Computed values

formula & space group & system & method & remark & result & experiment \\
\hline
TiTaB2N & No. 156 & - & PBEsol & - & bulk modulus B 299 GPa & - \\
La2MgSnTe6 & No. 11 & - & r2SCAN+rVV10 & - & E_f -1.20 eV per atom & - \\
HfMn2C2 & P-3m1 & - & r²SCAN & - & D_calc 9.73 g/cm³; energy relative to competing phases 116 meV/atom; cohesion energy 5.97 eV per atom; density of states at the Fermi level 0.36 per eV per atom & - \\
Cs5Ca10Br2Cl2F21 & No. 63 & - & r²SCAN & - & D_calc 3.80 g/cm³; energy relative to competing phases 40 meV/atom; cohesion energy 4.92 eV per atom & - \\
MnWN2 & No. 160 & - & r²SCAN & - & total magnetic moment per atom 0.00 μB per atom & - \\
Al2HfS5 & No. 36 & - & r2SCAN+rVV10 & - & calculated direct band gap 1.79 eV & - \\
Al2B & No. 87 & - & r²SCAN & - & D_calc 3.00 g/cm³; energy relative to competing phases 250 meV/atom; cohesion energy 4.24 eV per atom; density of states at the Fermi level 0.31 per eV per atom & - \\
Cs7KTl4Mn4Br12Cl12 & Cm & - & r2SCAN+rVV10 & - & E_f -1.60 eV per atom & - \\
Cs8AuTl5In6 & R-3c & - & r2SCAN+rVV10 & - & V/N 43.2 Å³/atom & - \\
Fe5Ga2Al & I4/mmm & (114) surface & r²SCAN & - & surface energy 1.72 J/m2 & - \\
YMnCo2B2 & No. 191 & - & r²SCAN & the magnetic order is undecided & total magnetic moment per atom 0.16 μB per atom & - \\
Li4ZnBeO4 & I-42m & - & r²SCAN & - & bulk modulus B 123 GPa & - \\
Ca2Sc2O5 (1 3 0) surface & No. 63 & - & r²SCAN & - & surface energy 1.06 J/m2 & - \\
Ag2Cu3O6 & P-1 & - & r²SCAN & - & energy relative to competing phases 52 meV/atom; density of states at the Fermi level 0.38 per eV per atom & - \\
Ti7Ru4Os5Sb4 & No. 160 & - & r²SCAN & - & shear modulus G 108 GPa; Young's modulus (Y) 277 GPa & - \\
PtAu2O5 & No. 11 & - & r²SCAN & the magnetic order is undecided & maximum on-site magnetic moment 0.07 Bohr magnetons; net magnetization 0.00 T; modulus of the electron spin polarization P(E_F) 78 %; E(lowest non-FM order) − E(FM) 2 meV per magnetic atom & - \\
Zn2ScGaS5 & No. 160 & - & HSE06, on optB86b-vdW's cells & - & HSE06 energy gap variation ΔE_g upon 1% in-plane stretching 37 meV & - \\
Sb2Po2Te & R-3m & - & r2SCAN+rVV10 & - & bulk modulus B 36 GPa & - \\
GeSiSe4 & P-1 & - & r2SCAN+rVV10 & - & total magnetic moment per atom 0.00 μB per atom & - \\
Y2Rh3AuHg2 & Pmmm & (100) surface & r2SCAN+rVV10 & - & electron work function 4.21 eV & - \\
In2UO6 & No. 150 & - & HSE06 & - & calculated band-gap energy 3.78 eV & - \\
MgRu3Sb3 & P2/m & - & r2SCAN+rVV10 & - & E_f -0.14 eV per atom & - \\
Zn3GeO5 & No. 29 & - & r²SCAN & - & total magnetic moment per atom 0.00 μB per atom & - \\
xenon dibromide & No. 51 & without spin polarization & r2SCAN+rVV10 & - & E_f -0.06 eV per atom & - \\
SiO2 & C2 & - & r²SCAN & - & V/N 13.6 Å³/atom & SiO2 (P3221): volume 12.55 Å³/atom (diffraction) \\
ZrGe7 & No. 63 & - & r²SCAN & - & V/N 21.0 Å³/atom & - \\
Ta3SiBi2 & No. 12 & - & r2SCAN+rVV10 & - & total magnetic moment per atom 0.00 μB per atom & - \\
La2NI3 & No. 67 & - & vdW-DF-cx & - & V/N 33.7 Å³/atom & - \\
CaNiAu5As3 & Pca21 & - & r²SCAN & - & V/N 19.0 Å³/atom & - \\
Ti3W4C5 & R-3m & - & r²SCAN & - & D_calc 11.60 g/cm³; energy relative to competing phases 4 meV/atom; cohesion energy 7.57 eV per atom; density of states at the Fermi level 0.28 per eV per atom & - \\
GeSiS & P-1 & - & r2SCAN+rVV10 & - & E_f -0.34 eV per atom & - \\
BaLaCoRuO6 & R3 & - & r2SCAN+U & - & E_f -2.38 eV per atom & - \\